DFT-HSE06 gives Sr2MgAlIn2 [Cm] (+2.25% uniaxial strain along [010]) (remark: without LO-TO splitting) a maximum zone-center phonon frequency (no LO-TO splitting) of 230 cm^-1.

In the lab, Li3VO4 (Pmn21) shows a highest zone-centre phonon of 884 cm⁻¹ (powder, infrared absorption). GAM gives Li3VO4 [I-42m] (remark: without LO-TO splitting) a maximum zone-center phonon frequency (no LO-TO splitting) of 788 cm^-1.

In the lab, unstrained Sn (β-Sn, I41/amd) shows a highest zone-centre phonon of 132.5 cm⁻¹ (Γ5 mode, neutron scattering). MACE-MPA-0 (machine-learned potential) predicts that hexagonal diamond Sn [P63/mmc] (-0.5% biaxial strain in the (0001) plane) (remark: without LO-TO splitting) has a maximum zone-center phonon frequency (no LO-TO splitting) of 165 cm^-1.

DFT-PBEsol predicts that YCuS2 [P3m1] (remark: without LO-TO splitting) has a maximum zone-center phonon frequency (no LO-TO splitting) of 346 cm^-1.

DFT-PBEsol gives Hf3ZrC [Pm-3m] (remark: without LO-TO splitting) a maximum zone-center phonon frequency (no LO-TO splitting) of 514 cm^-1.

PET-OMat-S (machine-learned potential) predicts that Na3NbSe4 [I-43m] (remark: without LO-TO splitting) has a maximum zone-center phonon frequency (no LO-TO splitting) of 286 cm^-1.

DFT-PBEsol predicts that WPt2 [Immm] (+1% biaxial strain in the (001) plane) (remark: without LO-TO splitting) has a maximum zone-center phonon frequency (no LO-TO splitting) of 191 cm^-1.

PET-MAD-S 1.6 (machine-learned potential) predicts that RaCd2Sb2 [P-3m1] (at 2 GPa) (remark: without LO-TO splitting) has a maximum zone-center phonon frequency (no LO-TO splitting) of 156 cm^-1.

DFT-PBEsol gives SrCaF4 [I41/amd] (remark: without LO-TO splitting) a maximum zone-center phonon frequency (no LO-TO splitting) of 370 cm^-1.

MACE-MPA-0 (machine-learned potential) predicts that ordered Sn0.6Si0.3Ge0.1 [R3m] (+1% uniaxial strain along [11-20], other dimensions held) (remark: without LO-TO splitting) has a maximum zone-center phonon frequency (no LO-TO splitting) of 296 cm^-1.

HISS gives HfRhAu2 [P4/mmm] (remark: without LO-TO splitting) a maximum zone-center phonon frequency (no LO-TO splitting) of 184 cm^-1.

DFT-PBEsol predicts that HfTiNS [P63mc] (remark: without LO-TO splitting) has a maximum zone-center phonon frequency (no LO-TO splitting) of 567 cm^-1.

DFT-r2SCAN gives Ge6SiC [R3m] (+1% uniaxial strain along [0001], other dimensions held) (remark: without LO-TO splitting) a maximum zone-center phonon frequency (no LO-TO splitting) of 728 cm^-1.

In the lab, MgV2O6 (C2/m) shows a highest zone-centre phonon of 922 cm⁻¹ (monoclinic brannerite-type, powder, 300 K, Raman). MACE-MPA-0 (machine-learned potential) gives MgV2O6 [C2/m] (remark: without LO-TO splitting) a maximum zone-center phonon frequency (no LO-TO splitting) of 991 cm^-1.

DFT-PBEsol predicts that Ge2BiGaTe5 [Cm] (remark: without LO-TO splitting) has a maximum zone-center phonon frequency (no LO-TO splitting) of 192 cm^-1.

DFT-HSE06 gives ordered In0.4Sc0.6N [C2/m] (remark: without LO-TO splitting) a maximum zone-center phonon frequency (no LO-TO splitting) of 609 cm^-1.

DFT-HSE06 gives L12 Ni3Fe (+1.2% biaxial strain in the (001) plane) (remark: without LO-TO splitting) a maximum zone-center phonon frequency (no LO-TO splitting) of 300 cm^-1.

DFT (LDA) predicts that NbRh [P4/mmm] (+1.6% biaxial strain in the (100) plane, other dimensions held) (remark: without LO-TO splitting) has a maximum zone-center phonon frequency (no LO-TO splitting) of 214 cm^-1.

r2SCAN+D3(BJ) gives VF5 [Cc] (at 0.5 GPa) (remark: without LO-TO splitting) a maximum zone-center phonon frequency (no LO-TO splitting) of 847 cm^-1.

DFT-HSE06 predicts that V3Cu [Cmmm] (at 20 GPa) (remark: without LO-TO splitting) has a maximum zone-center phonon frequency (no LO-TO splitting) of 310 cm^-1.

DFT-r2SCAN gives Al2STe2 [Imm2] (remark: without LO-TO splitting) a maximum zone-center phonon frequency (no LO-TO splitting) of 475 cm^-1.

DFT-r2SCAN predicts that CrS [P63/mmc] (on the lattice of CrSe) (remark: without LO-TO splitting) has a maximum zone-center phonon frequency (no LO-TO splitting) of 232 cm^-1.

DFT-r2SCAN predicts that Mg4AuGa [I422] (remark: without LO-TO splitting) has a maximum zone-center phonon frequency (no LO-TO splitting) of 264 cm^-1.

DFT-r2SCAN predicts that BaBO3 [P1] (at 4.5 GPa) (remark: without LO-TO splitting) has a maximum zone-center phonon frequency (no LO-TO splitting) of 1433 cm^-1.

r2SCAN+D3(BJ) predicts that TiSSe [Pmn21] (remark: without LO-TO splitting) has a maximum zone-center phonon frequency (no LO-TO splitting) of 373 cm^-1.

DFT-HSE06 gives Na3Pd [I4/mmm] (remark: without LO-TO splitting) a maximum zone-center phonon frequency (no LO-TO splitting) of 168 cm^-1.

DFT-r2SCAN gives ordered HgS0.25Se0.25Te0.5 [P3m1] (remark: without LO-TO splitting) a maximum zone-center phonon frequency (no LO-TO splitting) of 242 cm^-1.

DFT-PBEsol predicts that D022 TaAl3 [I4/mmm] (remark: without LO-TO splitting) has a maximum zone-center phonon frequency (no LO-TO splitting) of 360 cm^-1.

DFT-PBEsol gives BaIn2PbCl6 [R3] (on the lattice of SrIn2PbCl6) (remark: without LO-TO splitting) a maximum zone-center phonon frequency (no LO-TO splitting) of 232 cm^-1.

DFT-PBEsol gives Sc5SbAs4 [Immm] (remark: without LO-TO splitting) a maximum zone-center phonon frequency (no LO-TO splitting) of 298 cm^-1.

PET-MAD-S 1.6 (machine-learned potential) predicts that Sc5Nb2O12 [C2/m] (-1% biaxial strain in the (100) plane) (remark: without LO-TO splitting) has a maximum zone-center phonon frequency (no LO-TO splitting) of 787 cm^-1.

DFT-PBEsol predicts that Ba3Sc4O9 [R-3] (remark: without LO-TO splitting) has a maximum zone-center phonon frequency (no LO-TO splitting) of 723 cm^-1.